{"formula": "InB4AsSb4", "sg": "R3m", "xc": "r²SCAN", "D(E) averaged from about 0.2 eV below to about 0.2 eV above EF [states/eV per atom]": 0.208}
{"formula": "Hf2CSi", "sg": "P6_3/mmc", "xc": "PBEsol", "D(E) averaged from about 0.2 eV below to about 0.2 eV above EF [states/eV per atom]": 0.312, "arithmetic mean of the Voigt and Reuss shear moduli [GPa]": 113.3, "Hill-averaged Young's modulus [GPa]": 279.1, "c11 [GPa]": 300.6, "c12 [GPa]": 87.99, "c13 [GPa]": 118.9}
{"formula": "WRu3Si4", "sg": "R3", "case": "+2.25% shear strain between [11-20] and [1-100]", "xc": "LDA", "D(E) averaged from about 0.2 eV below to about 0.2 eV above EF [states/eV per atom]": 0.571, "ΔE vs. the undeformed cell [meV atom⁻¹]": 2.528, "shear stress component [GPa]": 2.739}
{"formula": "LiScIrAs", "sg": "F-43m", "xc": "vdW-DF3-opt1", "D(E) averaged from about 0.2 eV below to about 0.2 eV above EF [states/eV per atom]": 0.082}
{"formula": "Ti3RuAl3Sn2", "sg": "P-62m", "xc": "r²SCAN", "D(E) averaged from about 0.2 eV below to about 0.2 eV above EF [states/eV per atom]": 0.662}
{"formula": "Co4Rh", "sg": "I4/m", "case": "+2% biaxial strain in the (001) plane, other dimensions held", "xc": "HSE06", "D(E) averaged from about 0.2 eV below to about 0.2 eV above EF [states/eV per atom]": 0.503, "near-EF spin polarization [%]": -53.25, "largest atomic spin magnetic moment [μB]": 2.121, "ΔE vs. the undeformed cell [meV atom⁻¹]": 9.305, "⟨σ∥⟩ (tension positive) [GPa]": 5.656}
{"formula": "YAu3P", "sg": "P4mm", "xc": "WC", "D(E) averaged from about 0.2 eV below to about 0.2 eV above EF [states/eV per atom]": 0.351}
{"formula": "Sc2TeS", "sg": "P6_3/mmc", "xc": "PBEsol", "D(E) averaged from about 0.2 eV below to about 0.2 eV above EF [states/eV per atom]": 0.319, "arithmetic mean of the Voigt and Reuss shear moduli [GPa]": 53.94, "Hill-averaged Young's modulus [GPa]": 134.9, "c11 [GPa]": 139.6, "c12 [GPa]": 56.99, "c13 [GPa]": 65.88}
{"formula": "Ti3AlB4", "sg": "Pmmm", "xc": "PBEsol", "D(E) averaged from about 0.2 eV below to about 0.2 eV above EF [states/eV per atom]": 0.399, "arithmetic mean of the Voigt and Reuss shear moduli [GPa]": 183.7, "Hill-averaged Young's modulus [GPa]": 422.8, "Poisson's ratio (Voigt–Reuss–Hill average)": 0.151, "isotropic aggregate VP [km s⁻¹]": 10.08, "vt (polycrystal) [km s⁻¹]": 6.463}
{"formula": "CsRbHgF6", "sg": "P3m1", "xc": "PBEsol", "remark": "doubtful: the average over energy may be far from the value at the Fermi level itself, and can even change the other way", "D(E) averaged from about 0.2 eV below to about 0.2 eV above EF [states/eV per atom]": 1.042}
{"formula": "TiAu5", "sg": "Cmmm", "xc": "PBEsol", "D(E) averaged from about 0.2 eV below to about 0.2 eV above EF [states/eV per atom]": 0.752, "near-EF spin polarization [%]": 27.50, "largest atomic spin magnetic moment [μB]": 0.446}
{"formula": "Lu2SbO2", "sg": "I4/mmm", "case": "on the lattice of La2SbO2", "xc": "HSE06", "D(E) averaged from about 0.2 eV below to about 0.2 eV above EF [states/eV per atom]": 0.117}
{"formula": "diyttrium carbide electride", "sg": "R-3m", "case": "+3% shear strain between [11-20] and [1-100]", "xc": "HSE06", "D(E) averaged from about 0.2 eV below to about 0.2 eV above EF [states/eV per atom]": 0.559, "average electron speed at the Fermi level [10⁵ m/s]": 2.313, "ΔE vs. the undeformed cell [meV atom⁻¹]": 3.802, "shear stress component [GPa]": 1.759}
{"formula": "L12 NiAu3", "sg": "Pm-3m", "xc": "MN15-L", "remark": "doubtful", "D(E) averaged from about 0.2 eV below to about 0.2 eV above EF [states/eV per atom]": 0.619, "average electron speed at the Fermi level [10⁵ m/s]": 4.492}
{"formula": "body-centered tetragonal indium", "case": "+2% uniaxial strain along [001]", "xc": "PBEsol+D3(BJ)", "D(E) averaged from about 0.2 eV below to about 0.2 eV above EF [states/eV per atom]": 0.408, "average electron speed at the Fermi level [10⁵ m/s]": 16.09, "intraband plasma frequency ωp (isotropic average) [eV]": 10.89, "ab-plane unscreened plasma frequency [eV]": 10.73, "Drude plasma energy ħω_p along the c axis [eV]": 11.22, "bulk resistivity × MFP, directional mean [10⁻¹⁶ Ω m²]": 7.055, "expt.": "unstrained In (I4/mmm): plasma energy = 10.9 eV (unrestricted Drude plus two-Lorentz fit)"}
{"formula": "AuCd-type MoPt", "xc": "HSE12s", "D(E) averaged from about 0.2 eV below to about 0.2 eV above EF [states/eV per atom]": 0.391, "average electron speed at the Fermi level [10⁵ m/s]": 5.989}